Simulation summary

With HSE06, we obtain for K₄Ge(P₂S₆)₂ (space group C2/c) a calculated energy band gap of 3.4 eV. When K4Ge(P2S6)2 (monoclinic) is measured, the band gap is 3.0 eV (single crystal). With r2SCAN+D3, we obtain for columbite calcium metaniobate a static dielectric constant ε0 of 18. Experiment gives it a static permittivity of 22.8 (298 K, component 11, at 5-500 kHz). Calculations on akimotoite (magnesium metasilicate) (space group R3̄) with BEEF-vdW yield an a-axis length of 4.789 Å and a c lattice constant of 13.748 Å. As measured, it has a = 4.729, c = 13.559 Å (diffraction). With rVV10, we obtain for cubic perovskite BZO an elastic tensor component C33 of 297 GPa, an elastic tensor component C44 of 84.5 GPa and an elastic tensor component C66 of 84.5 GPa. Calculations on dicalcium nitride (space group R3̄m) with revPBE yield a volume per atom of 25 Å³/atom. Experimentally, Ca2N (R-3m) has a volume of 24.02 Å³/atom (298 K, diffraction). With vdW-DF2, we obtain for rock-salt potassium bromide (space group Fm3̄m) an a-axis length of 6.681 Å. In experiments on it, a = 6.58 Å (rock-salt, powder X-ray diffraction). With r2SCANh, we obtain for the rubidium indium sulfide RbInS₂ (space group C2/c) a ΔEf of -1.2 eV/atom. Calculations on wurtzite gallium(III) nitride with r2SCANh yield an isotropic shear modulus of 117 GPa, an aggregate Young's modulus of 296 GPa, a ν (polycrystalline) of 0.258, an elastic tensor component C11 of 375 GPa, an elastic tensor component C12 of 138 GPa and an elastic tensor component C13 of 99.9 GPa. As measured, it has a shear modulus of 121 GPa (hexagonal, Voigt average of measured single-crystal stiffnesses), a Young's modulus of 308 GPa (single crystal), a Poisson's ratio of 0.255 (isotropic average of measured elastic constants), a C11 of 374 GPa (wurtzite), a C12 of 145 GPa (wurtzite) and a C13 of 106 GPa (wurtzite). Calculations on Na₂Zn₃(SeO₃)₄ (space group C2/c) with vdW-DF3-opt2 yield a ΔEf of -1.3 eV/atom. With G0W0 from r2SCAN, we obtain for the strontium bismuth oxide SrBi₂O₆ (space group P3̄1m) (structure relaxed at the r²SCAN level) a calculated direct band gap of 3.33 eV. With r2SCAN+D4, we obtain for 3R-copper indium oxide a highest vibrational frequency at Γ including longitudinal-transverse optical splitting of 722 cm^-1. Calculations on Tb₃Fe₅O₁₂ garnet with PBEsol, Reuss's bound at 300 K, on the crystal relaxed again in that yield a bulk modulus B of 156 GPa. Calculations on fcc iridium (space group Fm3̄m) with B3LYP yield a volume per atom of 15 Å³/atom. In the lab, it shows a volume of 14.15 Å³/atom (diffraction). Calculations on TmAu3 (space group Pmmn) with vdW-DF3-opt2 yield an a-axis length of 4.963 Å, a unit-cell parameter b of 6.046 Å and a c lattice constant of 5.088 Å. In the lab, it shows a = 5.068, b = 6.03, c = 4.93 Å (diffraction, on the paper's own axes). Calculations on dysprosium(III) sulfide (space group Pnma) with BEEF-vdW yield a ΔEf of -2.1 eV/atom. Calculations on Cr3Si-type Mo₃Al with r2SCAN+D4 yield an a-axis length of 4.934 Å. In the lab, it shows a = 4.95 Å (A15). With rev-vdW-DF2, we obtain for pyrite-type silicon diphosphide (space group Pa3̄) a ΔEf of -0.2 eV/atom. Calculations on Mn3Al2Si3O12 (space group Ia-3d) with HSE06+D3 (remark: D3 may have made this false) yield an a-axis length of 11.520 Å. When it is measured, a = 11.621 Å (garnet, 298 K, X-ray diffraction). With PET-MAD (a learned potential that was trained on r2SCAN), at its own relaxed structure and not DFT's, we obtain for orthorhombic PdS2 (space group Pbca) a ΔEf of -0.3 eV/atom. Experiment gives PdS2 (Pbca) a formation enthalpy of -19.4 kcal/mol (298 K). With revTPSS, we obtain for rock-salt ytterbium monosulfide a calculated energy band gap of 0.0 eV. In experiments on it, the optical gap is 0.98 eV (optical spectroscopy). With PBEsol, we obtain for RbCuZrSe3 (space group Cmcm) an a-axis length of 3.860 Å, a unit-cell parameter b of 15.178 Å and a c lattice constant of 10.075 Å. Measurements on it find a = 3.895 Å (single crystal, 293 K, single-crystal X-ray diffraction, on the paper's own axes). With r²SCAN, we obtain for intermetallic HoIr₂ (space group Fd3̄m) an a-axis length of 7.507 Å. In experiments on HoIr2 (Fd-3m), a = 7.503 Å (diffraction). With B3LYP, we obtain for thortveitite-type Mn2P2O7 (space group C2/m) a Mn spin moment of 4.26 Bohr magnetons. With PBE0, we obtain for MoB-type tungsten monoboride an a-axis length of 3.122 Å and a c lattice constant of 16.863 Å. In the lab, WB (I41/amd) shows a = 3.115, c = 16.92 Å (α-MoB type, tetragonal).